Simulation summary

Formula	Symmetry	Case	Method	Remark	Result	experiment
zinc-blende ZnS	-	under uniaxial strain of +1.5% in the [111] direction	GGA-PBEsol	-	unit-cell edge length a 5.373 Å; ρ 4.173 g/cc; mean nearest-neighbour distance 2.324 Å; shortest Zn–neighbor distance in the first coordination shell 2.324 Å; maximum distance from Zn to its first-shell neighbors 2.335 Å; mean transverse strain ε_trans -0.356 %	unstrained ZnS (cubic (c-ZnS), F-43m): a = 5.41 Å; unstrained ZnS (sphalerite, F-43m): density 4 g/cm³ (298 K)
MoWO5	I4mm	external pressure of 20 GPa	rev-vdW-DF2	-	electronic density of states near the Fermi level (within about 0.2 eV) 0.479 states/eV per atom	-
Hf3NbO8	I-42m	-	revPBE	doubtful	electronic density of states near the Fermi level (within about 0.4 eV) 0.340 states/eV per atom	-
Al4PAs3	R3m	biaxially strained by +3% in the (0001) plane, cell otherwise fixed	LDA	-	energy relative to the unstrained structure 22.41 meV atom⁻¹; mean biaxial stress (tension positive) 5.129 GPa	-
TiHfCN	P4/mmm	biaxial ε_∥ = +1%, (001) plane	PET-OMat-S (machine-learned potential)	-	volume 11.3 Å^3/atom	-
KLiNb2O6	R3m	-0.8% biaxial strain in the (0001) plane	r²SCAN	-	electron effective mass m* 1.98 m_0	-
YScAlN3	P3m1	-	HSE	-	calculated bandgap energy 1.26 eV	-
magnesium silicon nitride	P3m1	-	r²SCAN	-	formation energy from the elements -0.99 eV/atom	-
CuO	P42/mmc	+0.5% biaxial strain in the (001) plane	LDA	-	electronic density of states near the Fermi level (within about 0.2 eV) 0.554 states/eV per atom; average electron speed at the Fermi level 3.003 10⁵ m/s; energy relative to the unstrained structure 0.207 meV atom⁻¹; mean biaxial stress (tension positive) 1.050 GPa	-
lithium metatitanate	C2/c	biaxial ε_∥ = -1.6%, (001) plane	CHGNet 0.3.0 (machine-learned potential)	-	volume 8.7 Å^3/atom	-
Pt2AgIn	P4/mmm	-	GGA-PBEsol	-	formation energy from the elements -0.32 eV/atom	-
In6Se7	P2_1/m	under uniaxial strain of +1% in the [100] direction	GGA-PBE	-	maximum distance from In to its first-shell neighbors 3.499 Å; mean transverse strain ε_trans -0.330 %	-
GaAl2As3	P3m1	-	GGA-PBEsol	-	ρ 4.218 g/cc; mean nearest-neighbour distance 2.457 Å; unit-cell edge length a 4.014 Å; unit cell dimension c 9.829 Å; average distance from the As site to its 4 nearest neighbors 2.458 Å	-
Cs2SnPbI6	P4/m	-	GGA-PBE	-	ρ 4.505 g/cc; mean nearest-neighbour distance 3.351 Å; unit-cell edge length a 8.792 Å; unit cell dimension c 6.452 Å; average distance from the Pb site to its 6 nearest neighbors 3.227 Å	-
InAu7O4	C2/m	biaxial ε_∥ = +3%, (100) plane	HSE06@PBE	-	calculated bandgap energy 1.32 eV	-
V3Mn3Ga2N2	P-4m2	-1% biaxial strain in the (110) plane	GGA-PBE	-	ε_⊥ (normal to the (110) plane) 0.904 %	-
Mn6CuAl	P4/mmm	on the lattice of Ni6CuAl	GGA-PBE	doubtful	magnetic moment per atom 0.73 Bohr magnetons per atom	-
ZrTiO4	Cmmm	-	LAK	doubtful: it includes the strain energy of another functional's geometry	formation energy from the elements -3.54 eV/atom	ZrTiO4 (alloy, Pbcn): formation enthalpy -2024 kJ/mol (298.15 K, oxide-melt solution calorimetry)
La2Co3	Cmce	biaxial ε_∥ = -1%, (001) plane	PET-OMat-S (machine-learned potential)	-	energy relative to the unstrained structure 0.716 meV atom⁻¹; mean biaxial stress (tension positive) -0.617 GPa	-
In3Ga2AsSb4	R3m	biaxial ε_∥ = -0.8%, (0001) plane	GGA-PBEsol	-	volume 30.7 Å^3/atom	-
PbSnSSe	Pmm2	-	LDA	-	bulk modulus 52 GPa	-
Ge3Si3N8	C2	-	MACE-MPA-0 (machine-learned potential)	-	bulk modulus 210 GPa	-
In2NP	Pmn2_1	-	PET-OMat-S (machine-learned potential)	-	wavenumber of the lowest-lying optical phonon at the Brillouin zone centre (negative if imaginary) 47.45 1/cm	-
VW2MoSi8	P2/m	biaxial ε_∥ = -2%, (010) plane	r²SCAN	-	unit-cell edge length a 4.415 Å; cell parameter along the b axis 4.537 Å; unit cell dimension c 7.655 Å; ρ 8.006 g/cc; mean nearest-neighbour distance 2.516 Å; shortest V–neighbor distance in the first coordination shell 2.508 Å	-